Q: What does HSE06@PBE give for rutile hafnium dioxide(0 0 1) surface (4.9 Å thick layer)?
A: The electron affinity is 1.93 eV.
Experimentally, HfO2 (phase not stated) has an electron affinity of 2.5 eV.

Task: estimate the PBE result for LaLuO3 (lanthanum lutetium oxide) (P3m1).
Answer: frequency of the lowest Γ-point optical mode (negative values denote imaginary frequencies) 93.94 cm-1 and one-third of the trace of the high-frequency dielectric tensor 4.500

Task: estimate the HSE06@PBE result for CsKO (F-43m).
Answer: theoretical energy gap 3.46 eV

Task: estimate the PBEsol result for a Zr-for-Ta substitution (Zr(Ta)) in YTaW4 (F-43m) (1 out of 4).
Answer: cell parameter a 7.604 angstrom, average nearest-neighbor distance at the 16-coordinate dopant site 3.202 angstrom and relative change in volume per atom 0.788 %

Q: What does HSE06@PBE give for a sheet of WMo2S6 (Cm) (1L)?
A: The theoretical energy gap is 2.38 eV.

Task: estimate the r2SCAN+SOC result for ThPt3 (P6_3/mmc).
Answer: formation energy from the elements -1.11 eV atom⁻¹

Q: What does r2SCAN give for KO3Cl phase II(11-20) surface (11.4 Å thick layer)?
A: The ionisation energy is 6.78 eV.

Q: What does PBE give for Cr substituting for Mn (site 1 of 2) in BiMn2SbO6 (R3) (1 in 6)?
A: The ΔE_sub is -0.54 eV.

Q: What does revTPSS give for a (1 0 0)-oriented surface of low cristobalite (silicon dioxide) (7.6 Å thick layer)?
A: The electron affinity is 2.14 eV.
Experiment gives SiO2 (amorphous) an electron affinity of 0.9 eV (300 K, approximate).

Q: What does PBE give for a Hg-for-Ga substitution (Hg(Ga)) in ordered Ga0.5Al0.5P0.5Sb0.5 (I2_12_12_1) (1 out of 8)?
A: The cell parameter a is 5.835 angstrom, the cell length b is 5.838 angstrom, the c lattice constant is 11.94 angstrom, the average nearest-neighbor distance at the 4-coordinate dopant site is 2.691 angstrom and the relative change in volume per atom is 0.921 %.

Task: estimate the PBE result for a (111) film of Cu (copper) (ca. 10 Å thick).
Answer: work function 4.81 eV

Task: estimate the PBE0@PBE result for a sheet of InBr (indium(I) bromide) (Cmcm) (2L).
Answer: theoretical smallest valence-to-conduction band gap at the same k-point 2.830 eV
When bulk InBr (Cmcm) is measured, the smallest direct gap is 2.33 eV (2 K, polarised reflection).